First-principles data

Crystal	Space group	Case	Method	ΔE_f [eV atom⁻¹]	measured
Mg30SiTe32	Cm	-	r²SCAN+rVV10	-0.96	-
CaCd(AsO₄)(OH)	#58	-	r²SCAN	-1.85	-
PdBi₂	#205	non-spin-polarized	r²SCAN	-0.18	-
1T-MnO2	P-3m1	-	r²SCAN+U	-1.78	MnO2 (phase not stated): formation enthalpy = -520 kJ/mol (298 K)
Tl₂Ba₅Mn₅(SO₄)₁₂	#3	-	r²SCAN+U	-2.04	-
Zr₅Sn₃	#193	-	r²SCAN	-0.63	formation enthalpy = -570 kJ/mol, or -0.738 eV per atom
Tl2Nb4O11	C2	-	r²SCAN+rVV10	-2.58	-
Mg₇Cd₈Zn₁₆SnTe₃₂	#1	-	HSEsol	-0.63	-
AuCd-type MoIr	-	-	r²SCAN	-0.34	-
K4BaY6S12	C2/m	-	r²SCAN+rVV10	-2.26	-
LiV₂Mo₂O₈(AsO₄)	#14	-	r²SCAN+rVV10	-2.17	-
EuOs₂P₂	#139	-	r²SCAN	-0.79	-